Calculated properties

MACE-MPA-0 (machine-learned potential) gives ZrTi3CrN5 (I4mm, No. 107) a lowest optical phonon at the zone centre (negative if imaginary) of 99.09 cm⁻¹. DFT-r2SCAN predicts that CoNi2Cu2 (R3m, No. 160) (-0.75% biaxial strain in the (0001) plane) has a lattice constant a of 2.458 Å, a lattice constant c of 30.95 Å, a density of 9.334 g/cm³, a mean distance to the nearest neighbour of 2.456 Å, a shortest distance from Cu to its first shell of neighbours of 2.458 Å and a longest distance from Cu to its first shell of neighbours of 2.549 Å. DFT-PBEsol predicts that InBSb2 (P3m1, No. 156) (at 3 GPa) has a change in volume of -4.814 %. SevenNet-0 (machine-learned potential) predicts that ordered Sn0.2Si0.3Ge0.5 (Imm2, No. 44) has a formation energy of 0.03 eV per atom. HSE06@PBE gives an isolated sheet of PtSe2 (on the lattice of PtS2) a theoretical band gap of 1.50 eV. Measurements on unstrained Tl3SbS3 (R3m) find a band gap of 1.48 eV (direct). DFT-r2SCAN predicts that Tl3SbS3 (R3m) (+2.25% shear strain between [0001] and [1-100]) (remark: doubtful: the k-points may have missed a band edge, or a crossing of bands) has a theoretical band gap of 1.47 eV. GFN1-xTB (tight binding) predicts that Ga5As4Sb (Cm) (+3% uniaxial strain along [010]) has a volume of 25.3 Å³ per atom. Measurements on unstrained HfO2 (monoclinic, P21/c) find a band gap of 6.0 eV (approximate). HSE06@PBE gives rutile HfO2 (P42/mnm, No. 136) (-1.5% biaxial strain in the (001) plane) a theoretical band gap of 5.81 eV. DFT (LDA) gives Pb2ScTaO6 (P4/mmm, No. 123) (remark: doubtful) a mean electron effective mass of 0.42 electron masses. In experiments on YFe3 (R-3m), the ordered moment is 1.77 μB (polycrystal, for Fe, 2 K, mean over Fe sites). r2SCAN+rVV10 predicts that YFe3 (R-3m, No. 166) has a density of states within about 0.4 eV of the Fermi level of 0.743 states/eV per atom, a spin polarisation near the Fermi level of -57.68 % and a largest spin moment on one atom of 2.607 μB. DFT-PBEsol gives Ni3Cu3InBi (Pm, No. 6) (+1% biaxial strain in the (001) plane) a volume of 13.8 Å³ per atom. HSE06@PBE predicts that In2GaP3 (Imm2, No. 44) (-2.4% uniaxial strain along [001], other dimensions held) has a theoretical band gap of 1.71 eV. PET-MAD-S 1.6 (machine-learned potential) predicts that ordered Cd0.5Zn0.5Se0.5Te0.5 (R3m, No. 160) (+1.6% biaxial strain in the (0001) plane, other dimensions held) has a lowest optical phonon at the zone centre (negative if imaginary) of 39.68 cm⁻¹. WC gives ordered Ti1.5Zr0.5NbN3 (P3m1, No. 156) (at 12 GPa) a density of states within about 0.4 eV of the Fermi level of 0.408 states/eV per atom. DFT-PBE gives Ga2AlSbN2As2 (P3m1, No. 156) a volume of 17.8 Å³ per atom. DFT-PBEsol gives HfZrCSe (R3m, No. 160) a volume of 15.9 Å³ per atom. In experiments on Te (P3121), the highest zone-centre phonon is 142 cm⁻¹ (Raman). r2SCAN+D3(BJ) predicts that trigonal Te (P3121, No. 152) (remark: without LO-TO splitting) has a highest zone-center phonon frequency of 138 cm⁻¹. PBE+D3(BJ) gives Ta2ReMoSe8 (P3m1, No. 156) a density of states within about 0.4 eV of the Fermi level of 0.524 states/eV per atom, a spin polarisation near the Fermi level of 7.19 % and a largest spin moment on one atom of 0.424 μB. Experiment gives AgAlO2 (P63/mmc) a volume of 11.09 Å³/atom (diffraction). PBEsol+D3(BJ) predicts that AgAlO2 (P63/mmc, No. 194) has a volume of 10.8 Å³ per atom. PBE0@PBE gives ordered WS0.5Se1.5 (Pmn21, No. 31) (-0.75% biaxial strain in the (001) plane) a theoretical smallest direct gap of 2.239 eV. SevenNet-l3i5 (machine-learned potential) predicts that ordered Zr0.5Ti0.5O2 (P-4m2, No. 115) has a volume of 10.9 Å³ per atom. MACE-MPA-0 (machine-learned potential) predicts that ZrMoCN (P3m1, No. 156) has a volume of 11.7 Å³ per atom. rev-vdW-DF2 gives GaN5O14 (I-4) a theoretical band gap of 1.47 eV. DFT (LDA) gives ordered CuCl0.5I0.5 (R-3m, No. 166) a formation energy of -0.25 eV per atom.